Simulation summary

Ti2MoNi (space group No. 225) | PET-OMat-S (machine-learned potential) | volume per atom: 14.5 Å³/atom
BaIr2Ni (space group No. 160) | HISS | volume per atom: 22.1 Å³/atom
SrCaAu2Zn (space group Imm2), +1% uniaxial strain along [001] | HSE06 | volume per atom: 25.4 Å³/atom
Ti3NiCu8 (space group No. 164) | PBEsol | volume per atom: 12.4 Å³/atom
Co2GaGe (space group No. 225), +1.5% biaxial strain in the (001) plane | rev-vdW-DF2 | volume per atom: 12.2 Å³/atom
Ba2CaMgZn2Se6 (space group No. 12) | PBEsol | volume per atom: 25.4 Å³/atom
TlMgZnBO3Br2 (space group No. 146) | vdW-DF-cx | volume per atom: 23.4 Å³/atom
Mo3S5Te (space group No. 8) | rVV10 | volume per atom: 19.9 Å³/atom
C3BrN (space group No. 11) | LDA (remark: doubtful: it relaxed to a cell whose proportions differ from the given one's by over 8%) | volume per atom: 17.0 Å³/atom
LiInAs (space group No. 164) | PET-MAD-S 1.6 (machine-learned potential) | volume per atom: 22.8 Å³/atom
ordered Cs0.5Rb0.5CaSb (space group No. 99) | r2SCAN+SOC | volume per atom: 42.5 Å³/atom
ordered Pd2Ag2Al0.5Ga0.5 (space group No. 65) | PBEsol | volume per atom: 15.2 Å³/atom
ordered Zr0.5Ti0.5Te2 (space group No. 10) | rev-vdW-DF2 | volume per atom: 28.1 Å³/atom
Al5InAs6 (space group P-31m) | PET-OMat-S (machine-learned potential) | volume per atom: 19.6 Å³/atom
A15 V3Sn (space group No. 223) | HSE12 | volume per atom: 14.7 Å³/atom; vs measured: volume 14.99 Å³/atom (diffraction)
Nb2Ru (space group No. 139) | PBEsol | volume per atom: 16.2 Å³/atom
Mn2FeAl (space group P4/mmm) | AM05 | volume per atom: 11.5 Å³/atom
NaAgS (space group No. 216) | HSE06 | volume per atom: 20.8 Å³/atom
Mg2Sr (space group No. 227) | r2SCAN | volume per atom: 31.3 Å³/atom; vs measured: Mg2Sr (P63/mmc): volume 31.40 Å³/atom (diffraction)
Y4Cu2LiAgC2 (space group No. 139) | r2SCAN | volume per atom: 19.0 Å³/atom
Nb3WO6 (space group No. 146) | PBEsol | volume per atom: 11.1 Å³/atom
MgYAu2Hg2 (space group No. 164) | PBEsol | volume per atom: 20.7 Å³/atom
ordered Sn0.5Ge0.125Si0.375 (space group No. 160) | LDA | volume per atom: 26.1 Å³/atom
InSnBi (space group No. 216) | r2SCAN | volume per atom: 32.3 Å³/atom
Ba2AlTaO6 (barium aluminum tantalate) (space group No. 225), +1.5% uniaxial strain along [001] | r2SCAN | volume per atom: 12.7 Å³/atom
Sr2Cu2MgO2Se2 (space group I4/mmm) | MACE-MPA-0+D3(BJ) (machine-learned potential) | volume per atom: 16.4 Å³/atom
Li3SbS3Te (space group No. 160) | r2SCAN | volume per atom: 30.5 Å³/atom
MgGe2I6 (space group C2/m) | r2SCAN+rVV10 | volume per atom: 35.3 Å³/atom
CaCo2Si2 (space group I4/mmm) | HSE06 | volume per atom: 14.6 Å³/atom
SrCu3S4 (space group No. 65) | HSE06 | volume per atom: 22.4 Å³/atom
geikielite (magnesium titanate), -2.4% uniaxial strain along [1-100] | HSE06 | volume per atom: 10.1 Å³/atom; vs measured: unstrained MgTiO3 (R-3): volume 10.26 Å³/atom (diffraction)
Ir2Ni (space group No. 71) | r2SCAN | volume per atom: 13.1 Å³/atom